First-principles data

| crystal | symmetry | system | method | average volume per atom [Å3/atom] | experimental value |
|---|---|---|---|---|---|
| Ta2VN3 | P3, trigonal | - | MACE-MPA-0 (machine-learned potential) | 10.7 | - |
| HfPdGe2Si2 | C2, monoclinic | external pressure of 5 GPa | GGA-PBEsol | 15.4 | - |
| Y2ScInN4 | R-3m | - | MACE-MPA-0 (machine-learned potential) | 13.5 | - |
| Pb2SnNb3O9 | P-3m1, trigonal | biaxially strained by +0.8% in the (0001) plane | GGA-PBEsol | 13.2 | - |
| Ba2ZrPbO6 | I4/m, tetragonal | - | MACE-MPA-0 (machine-learned potential) | 15.9 | - |
| MoSiC2 | P3m1 | +1.5% biaxial strain in the (0001) plane | GGA-PBE | 11.9 | - |
| TiGe2O6 | C222, orthorhombic | - | r²SCAN+rVV10 | 17.5 | - |
| HfSi2N4 | Pm | -2% uniaxial strain along [010] | DFT-LDA | 11.7 | - |
| Zr2Si3C3Sn2 | R3m, rhombohedral | - | DFT-LDA | 15.9 | - |
| 51R-carborundum | - | -0.75% [0001] uniaxial strain | GGA-PBEsol | 10.3 | unstrained SiC (51-layer polytype, R3m): volume 10.34 Å³/atom (diffraction) |
| Cu6AlGa | Pmm2, orthorhombic | external pressure of 15 GPa | GGA-PBE | 11.5 | - |
| In2GaAlP4 | P-4m2, tetragonal | - | DFT-LDA | 22.2 | - |